Calculated properties

## Ni8GeSi7 in Cm, +0.8% biaxial strain in the (001) plane
BLYP results
N(E) within ~0.4 eV of EF: 0.299 states/eV per atom

## Ca3Ru2O7 in I4/mmm
optB88-vdW results
N(E) within ~0.4 eV of EF: 0.417 states/eV per atom
degree of spin polarisation around EF: -24.49 %
highest spin magnetic moment among all atomic sites: 1.331 μB
experiment: Ca3Ru2O7 (bilayered Ruddlesden-Popper n=2, field-induced ferromagnetic state, Cmc21): ordered moment = 1.73 μB (single crystal, for Ru, magnetisation)

## TiMo2NbS8 in P3m1, -2% uniaxial strain along [1-100]
r2SCAN+rVV10 results
N(E) within ~0.4 eV of EF: 0.268 states/eV per atom

## CoNi4Si10 in I4/m, -1% biaxial strain in the (001) plane
DFT-LDA results
N(E) within ~0.4 eV of EF: 0.224 states/eV per atom